formula & space group & system & functional & remark & maximum zone-center phonon frequency (no LO-TO splitting) [cm-1] & experimental value \\
\hline
monoclinic Cs$_{4}$Pt$_{2}$S$_{2}$TeSe & No. 8 & at 2 GPa & DFT-PBEsol & without LO-TO splitting & 321 & - \\
BaPdHgIn & R3m & - & DFT-r2SCAN & without LO-TO splitting & 137 & - \\
trigonal CdHg$_{3}$Zn$_{4}$Se$_{8}$ & No. 156 & - & PET-OMat-S+D3(BJ) (machine-learned potential) & without LO-TO splitting & 226 & - \\
cubic perovskite SrFeO$_{3}$ & No. 221 & - & MACE-MPA-0 (machine-learned potential) & without LO-TO splitting & 410 & highest zone-centre phonon 559 cm⁻¹ (cubic perovskite, 300 K, far-infrared ellipsometry) \\
CaY2F8 & C2/m & - & B3LYP & without LO-TO splitting & 516 & - \\
monoclinic HfTa$_{2}$VC$_{2}$ & No. 6 & - & DFT-PBEsol & without LO-TO splitting & 690 & - \\
cubic NbCo$_{2}$Pt & No. 225 & - & HSE03 & without LO-TO splitting & 233 & - \\
MoTi3C4 & I4/mmm & - & GFN1-xTB (tight binding) & without LO-TO splitting & 555 & - \\
tetragonal NbTi$_{2}$AlB & No. 123 & on the lattice of HfTi2AlB & PET-MAD-S 1.6 (machine-learned potential) & without LO-TO splitting & 690 & - \\
tetragonal AlNbO$_{4}$ & No. 109 & +0.75% shear strain between [001] and [100] & HSE12s & without LO-TO splitting & 904 & - \\
hexagonal TaRuGe & No. 187 & - & HSE12s & without LO-TO splitting & 279 & - \\
orthorhombic CdMg$_{2}$Se$_{2}$Te & No. 36 & - & PET-OMAD-S+D3(BJ) (machine-learned potential) & without LO-TO splitting & 297 & - \\
tetragonal CuHg$_{2}$BSe$_{4}$ & No. 82 & - & DFT-r2SCAN & without LO-TO splitting & 536 & - \\
orthorhombic MgCuAl & No. 74 & at 10 GPa & DFT-HSE06 & without LO-TO splitting & 497 & - \\
alpha-SnS & Pnma & at 1.5 GPa & DFT-r2SCAN & without LO-TO splitting & 295 & - \\
trigonal Nb$_{2}$C & No. 164 & +0.8% biaxial strain in the (10-10) plane & DFT-r2SCAN & without LO-TO splitting & 618 & - \\
Y3ScC2Se2 & P3m1 & - & DFT-PBEsol & without LO-TO splitting & 530 & - \\
cubic Hf$_{3}$TaO & No. 221 & +3% uniaxial strain along [110] & PET-OMat-S (machine-learned potential) & without LO-TO splitting & 491 & - \\
triclinic C$_{2}$BrNO & No. 2 & at 4.5 GPa & HSE06+D3 & without LO-TO splitting & 2396 & - \\
CdAlBiS & R3m & - & DFT-r2SCAN & without LO-TO splitting & 407 & - \\
rhombohedral Pt$_{4}$Cd & No. 166 & - & PET-OMAD-S (machine-learned potential) & without LO-TO splitting & 183 & - \\
C40 TaSi$_{2}$ & No. 181 & - & DFT-HSE06 & without LO-TO splitting & 417 & - \\
tetragonal Co$_{4}$Rh & No. 87 & -1% biaxial strain in the (001) plane & SevenNet-l3i5 (machine-learned potential) & without LO-TO splitting & 276 & - \\
AgMn2GaTe4 & I-42m & on the lattice of AgZn2GaTe4 & MACE-MPA-0 (machine-learned potential) & without LO-TO splitting & 190 & - \\
monoclinic Sn$_{4}$SSe$_{2}$Te & No. 10 & - & DFT (LDA) & without LO-TO splitting & 161 & - \\
PdS2Cl6 & P-1 & at 4 GPa & r2SCAN+D3(BJ) & without LO-TO splitting & 510 & - \\
Ba4PI4Br & C2/m & -0.8% biaxial strain in the (100) plane & DFT-r2SCAN & without LO-TO splitting & 198 & - \\
rhombohedral Mo$_{4}$Rh & No. 166 & - & MACE-MPA-0 (machine-learned potential) & without LO-TO splitting & 173 & - \\
MnRh2Ti & Fm-3m & on the lattice of MnRh2Ga & DFT-PBEsol & without LO-TO splitting & 261 & - \\
trigonal SnB$_{2}$O$_{3}$F$_{2}$ & No. 157 & - & vdW-DF2 & without LO-TO splitting & 935 & - \\
rhombohedral InAl$_{4}$SbAs$_{4}$ & No. 160 & -1% biaxial strain in the (11-20) plane & DFT-PBEsol & without LO-TO splitting & 378 & - \\
trigonal PtAg$_{2}$CuAl$_{4}$ & No. 156 & - & DFT-HSE06 & without LO-TO splitting & 345 & - \\